barite-type barium selenate, (210) face, atoms: as cut by r²SCAN -> semi-local DFT ionization potential (IP) 7.61 eV, electron affinity E_ea calculated with a semilocal XC functional 2.74 eV
La3Mg2Pd3In (space group Amm2) by r²SCAN -> elastic shear modulus 24 GPa, Young's modulus E 65 GPa
In8SbAs7 (space group F-43m), interstitial P by the study of a defect (r2SCAN+rVV10, against HSE06's band edges) -> defect formation energy at mid-gap under the most favorable growth conditions 2.77 eV, interstitial formation energy at mid-gap (elemental reference) 2.46 eV
GaMo₂C MAX phase (space group P6₃/mmc), face: (0 0 1) by r²SCAN -> surface energy γ of the (001) face with its energetically favored termination 1.78 J/m2, (001) work function for the energetically most favorable termination 4.61 eV
GaCe₇ (space group Fm3̄m) by r²SCAN (remark: the magnetic order is undecided) -> net magnetization 0.00 μB/atom
GaNi₃Mn (space group Immm) by r²SCAN -> calculated band gap 0.00 eV
Al₂Co₃Fe (space group P4/mmm) by r²SCAN -> formation enthalpy -0.42 eV per atom
Cu2CdSnTeSe3 (space group Cm) by HSE -> calculated band gap 0.57 eV
Rh₆NbTi₅ (space group Immm) by r²SCAN -> formation enthalpy -0.79 eV per atom
InScO (space group R3̄m) by HSE -> calculated band gap 0.00 eV
Hg₃CuSe₄ (space group I4̄2m) by r2SCAN+rVV10 -> A({001})/A_total from the Wulff construction 4.5 %
CaGa2S4 (space group Cccm) by G₀W₀@r2SCAN -> bandgap calculated with G0W0 4.37 eV; vs lab value: CaGa2S4 (orthorhombic, Fddd): band gap 4.2 eV
MgAg₂GeO₄ (space group I4̄), Cu in an interstitial position (Cuᵢ) by the study of a defect in HSE06 (with r2SCAN's lattice and size correction) -> deepest defect level from the nearest band edge (HSE06) 0.55 eV
ilmenite FeTiO3 (space group R-3) by HSE -> average volume per atom 10.5 Å^3/atom; vs lab value: volume 10.53 Å³/atom (diffraction)
IrCeSi₃ (space group I4mm) by r²SCAN -> net magnetization 0.00 μB/atom
In₂Cu₂TeS₃ (space group C2) by HSE06 with spin-orbit coupling -> calculated band gap 0.99 eV